DFT results

Within AK13, PbCd3Se2Te2 (space group Amm2) is found to have an electron band mass of 0.38 m_e.

Within HSE06, NbRh (space group P4/mmm, No. 123) (+1.6% equibiaxial strain in (100)) is found to have an average DOS within approximately ±0.2 eV of the Fermi level of 0.707 states/eV per atom, a mean carrier speed at the Fermi energy of 7.065 10⁵ m/s, an E_strained − E_unstrained of 12.55 meV/atom and a mean in-plane stress σ∥ (positive = tensile) of 7.698 GPa.

Na2CsNbO4 (space group I-42m, No. 121) (-2% equibiaxial strain in (001)) was studied in r2SCAN+D3(BJ), where its static dielectric constant κ equals 6.0.

Within r²SCAN, BaAl2AuZn (space group I4mm, No. 107) is found to have a phonon-limited basal-plane resistivity at 300 K of 36.83 μΩ·cm, a phonon-limited electrical resistivity ρc at 300 K of 58.20 μΩ·cm, an electron-phonon coupling parameter of 0.903 and an electron mean free path at 300 K of 4.015 nm.

When Ga2O3 (C2/m) is measured, the smallest direct gap is 4.9 eV (β, ARPES). β-Ga2O3 (space group C2/m, No. 12) was studied in PBEsol+D3(BJ), where its calculated Eg (direct) equals 2.315 eV.

As measured, unstrained KTaO3 (Pm-3m) has a highest zone-centre phonon of 543 cm⁻¹ (powder, 300 K, infrared reflectivity). cubic KTaO3 (under +3.6% shear between [001] and [110]) was studied in HSE06 (remark: without LO-TO splitting), where its highest Γ-point phonon frequency equals 546 1/cm.

Within SevenNet-0 (machine-learned potential), B3AlP3As (space group Amm2, No. 38) is found to have a compression modulus of 108 GPa.

Within PBEsol, Cs2HgPo2 (space group C2/m, No. 12) (+0.5% uniaxial strain parallel to [001]) is found to have a volume per atom of 51.2 A^3/atom.